Mg2SnO4 [Pbam], (100) surface, 5.2 Å film / HSE06 / calculated band gap: 3.49 eV
cubic Fe [No. 225], (0 0 1) facet, thickness t = 3.4 Å / r2SCAN (remark: doubtful) / work function: 4.90 eV; vs expt.: Fe (Im-3m): work function 4.67 eV ((001) face)
zinc-blende SZn [No. 216], (1 1 0) facet, thickness t = 5.7 Å / PBEsol+D3 (remark: doubtful: it includes the strain energy of another functional's geometry) / surface energy: 0.80 J/m2
monoclinic calcium cadmium bromide (CaCdBr₄) [No. 12] / PBE+D3(BJ) / volume: 30.5 Å³/atom